monoclinic tetratitanium heptaoxide (space group C2/m, no. 12) by r2SCAN+U → E(VB) − E(VB−1) in the spin channel of the valence-band maximum 2.83 eV
triclinic Zr₂ON₂ (space group P1, no. 1) by r2SCAN shifted to the HSE06 gap → static refractive index n(0) 2.56, optical permittivity ε_opt 6.56, refractive index n (λ = 589 nm) 2.69, optical anisotropy Δn in the long-wavelength limit 0.019, Δn(589 nm) 0.021, constringence 16
monoclinic IrSbBr₆ (space group C2, no. 5) by r2SCAN+rVV10 → electron effective mass along a direction 9° from [101] 0.78 mₑ, effective electron mass in the b direction 3.2 mₑ, electron effective mass along a direction 7° from [101̄] 3.7 mₑ
tetragonal Ca₄In₃Al (space group P4/mmm, no. 123) by r²SCAN → optical absorption per unit volume of a small spherical particle in water between 400 and 700 nm 22 μm²/μm³, optical absorption per unit volume of a small spherical particle in water between 700 and 1350 nm 6.5 μm²/μm³
monoclinic La₂MnO₅ (space group P2₁/c, no. 14) by r2SCAN+U → incompressibility 135 GPa
Sr2PdCu3Ge4 (space group P-4m2) by r²SCAN → germanium 4p occupation number per atom 3.3, germanium 4p band centre (filled states only, Fermi level at zero) -2.84 eV
monoclinic Ba₃(SeO₃)₂Br₂ (space group C2/c, no. 15) by r²SCAN → electron effective mass along a direction 9° from [101] 0.80 mₑ, electron effective mass along a direction 7° from [101̄] 1.3 mₑ, effective electron mass in the b direction 1.4 mₑ
cubic Ni₆GaGe (space group Fm3̄m, no. 225) by r²SCAN → enthalpy of formation -0.26 eV per atom
GaF3 (space group Im-3) by r2SCAN shifted to the HSE06 gap → optical absorption edge at 10 μm⁻¹ (direct transitions only) 8.41 eV, optical absorption coefficient for vertical transitions at a wavelength of 589 nm 0.00 per μm, photovoltaic efficiency limit of a 0.5 μm film from direct optical transitions 0.0 %
Tb2Ti2O7 (space group Fd-3m) by r²SCAN → 11 component of the elastic stiffness tensor in Voigt notation 364 GPa, 12 component of the elastic stiffness tensor in Voigt notation 129 GPa, 44 component of the elastic stiffness tensor in Voigt notation 108 GPa; vs experiment: C11 349.7 GPa (single crystal, 300 K, resonant ultrasound spectroscopy), C12 134.5 GPa (single crystal, 300 K, resonant ultrasound spectroscopy), C44 97.25 GPa (single crystal, 300 K, resonant ultrasound spectroscopy)
orthorhombic Y₃Pt₂Al₉ (space group Immm, no. 71) by r²SCAN (remark: metallic, and in good metals electrons carry most of the heat) → K/G 1.39, v_l 5.70 km s⁻¹, transverse wave speed c_T 3.46 km s⁻¹, mean acoustic wave velocity 3.82 km s⁻¹, θ_D 429 K, κ_min 1.0 W m⁻¹ K⁻¹
monoclinic C₈H₂₄Cl₂N₂O (space group C2/c, no. 15) by r2SCAN+rVV10 → electron density-of-states effective mass 1.8 mₑ, effective density of states at the conduction band edge at 300 K 6.1e+19 per cm³, CB1–CB2 separation 0.17 eV, effective hole mass 47 mₑ, hole DOS effective mass 18 mₑ, N_v at 300 K 1.9e+21 per cm³
Cs2ZrAs2 (space group Ibam) by HSE06 → calculated band-gap energy 1.16 eV
trigonal Pd₆S (space group P3̄1c, no. 163) by r²SCAN → ε_2 at 3 eV excluding the intraband (Drude) term 12, ε_2 at 5 eV excluding the intraband (Drude) term 4.8
orthorhombic CaTi₂O₅ (space group Cmcm, no. 63) by r²SCAN → 11 component of the elastic stiffness tensor in Voigt notation 263 GPa, 12 component of the elastic stiffness tensor in Voigt notation 149 GPa, 13 component of the elastic stiffness tensor in Voigt notation 106 GPa, 22 component of the elastic stiffness tensor in Voigt notation 197 GPa, 23 component of the elastic stiffness tensor in Voigt notation 91.8 GPa, 33 component of the elastic stiffness tensor in Voigt notation 210 GPa
orthorhombic Y₂FeCoAl₄ (space group Amm2, no. 38) by r²SCAN → maximum spin moment within an atomic sphere 2.21 μB